- VIr$_{4}$Ni$_{3}$ (I4/mmm, tetragonal): HSEsol average volume per atom 12.2 A^3/atom
- Sr$_{9}$Cd$_{4}$Bi$_{9}$ (Pbam, orthorhombic), +2% biaxial strain in the (010) plane: r2SCAN average volume per atom 36.0 A^3/atom
- CoPt3Ni2Ta3 (Imm2): r2SCAN average volume per atom 15.3 A^3/atom
- CSe$_{2}$ (Pa$\bar{3}$, cubic), at 6 GPa: rVV10 average volume per atom 22.1 A^3/atom
- Ga2SiO5 (Pnma): MACE-MPA-0 (machine-learned potential) average volume per atom 11.7 A^3/atom
- CGa4Cl6O (R3m), at 1 GPa: LDA average volume per atom 21.7 A^3/atom
- KAgPtF$_{6}$ (P312, trigonal): PBEsol average volume per atom 17.6 A^3/atom
- Ru2CoNiAl4 (I-4m2): r2SCAN average volume per atom 12.5 A^3/atom
- GaBN$_{2}$ (P$\bar{4}$m2, tetragonal), +2% uniaxial strain along [110]: SCAN+rVV10 average volume per atom 8.4 A^3/atom
- Cs6RbKAg4P4 (Cm): PET-OMAD-S (machine-learned potential) average volume per atom 32.1 A^3/atom
- Pt$_{2}$Al (Pmma, orthorhombic), -1.5% biaxial strain in the (001) plane: r2SCAN average volume per atom 14.4 A^3/atom
- NbSe$_{2}$ (Pa$\bar{3}$, cubic): LDA average volume per atom 20.6 A^3/atom [experiment: NbSe2 (P-6m2): volume = 21.56 Å³/atom (diffraction)]
- MgSnN$_{2}$O$_{8}$ (C2/m, monoclinic): r2SCAN-L average volume per atom 10.3 A^3/atom
- Hf$_{3}$Zr$_{3}$PdSb$_{2}$ (P$\bar{6}$2m, hexagonal), +4.5% biaxial strain in the (0001) plane: PET-OMAD-S (machine-learned potential) average volume per atom 21.9 A^3/atom
- Ni2AgS4 (P2/m), at 9 GPa: r2SCAN average volume per atom 15.5 A^3/atom
- MnCr$_{2}$O$_{8}$ (P$\bar{3}$, trigonal), spins parallel: rev-vdW-DF2 average volume per atom 13.3 A^3/atom